DFT results

When Ba6SSe3Te2 (space group C2/m) is calculated with PET-OMAD-S (machine-learned potential), the Hill shear modulus is 19.85 GPa, the E_Hill is 50.30 GPa, the Poisson's ratio (Hill) is 0.267, the longitudinal wave velocity of the polycrystalline aggregate is 3.513 km/s, the transverse acoustic velocity v_T in polycrystalline form is 1.981 km/s and the θ_D from elastic constants is 197.1 K.
We ran DFT-PBEsol on TiTa2W3N6 (space group No. 156) (remark: doubtful) and found that its bulk resistivity at room temperature is 214.9 uOhm cm.
We ran MACE-MPA-0+D3(BJ) (machine-learned potential) on KPtO6I (space group No. 149) (-0.75% (11-20) biaxial strain) and found that its strain energy is 0.527 meV per atom and its average of the two in-plane principal stresses (tension taken as positive) is -0.743 GPa.
We ran DFT-r2SCAN on In5PAs2Sb2 (space group No. 44) (sheared by +2.4% between the [100] and [001] axes) and found that its lowest zone-centre optic mode frequency (negative when imaginary) is 40.09 cm-1.
We ran PBE0+SOC on Li2TiSe3 (space group Imm2) and found that its calculated direct band gap is 3.380 eV.
In the lab, unstrained FeAl (Pm-3m) shows an ordered moment of 0 μB (for Fe). When iron monoaluminide (space group No. 74) (+1% (001) biaxial strain) is calculated with MS-PBEl (remark: doubtful: it relaxed to a cell whose proportions differ from the given one's by over 8%), the electronic density of states near the Fermi level (within about 0.2 eV) is 0.545 states/eV per atom, the mean magnitude of the group velocity on the Fermi surface is 4.022 10⁵ m/s, the electron spin polarization in an energy window around E_F is -32.31 %, the max. atomic spin moment m_s is 2.133 Bohr magnetons, the strain energy is 2.466 meV per atom and the average of the two in-plane principal stresses (tension taken as positive) is 3.192 GPa.
When Ca2MnO2Cl2 (space group No. 139) is calculated with DFT (LDA) (remark: doubtful: it includes the strain energy of another functional's geometry), the formation energy per atom is -2.57 eV atom⁻¹.
When CaMg2PAs (space group P3m1) is calculated with DFT-r2SCAN, the elastic stiffness c13 is 27.83 GPa, the elastic stiffness c33 is 102.3 GPa, the elastic stiffness c44 is 46.69 GPa, the Poisson's ratio (Hill) is 0.203, the longitudinal wave velocity of the polycrystalline aggregate is 6.351 km/s and the transverse acoustic velocity v_T in polycrystalline form is 3.876 km/s.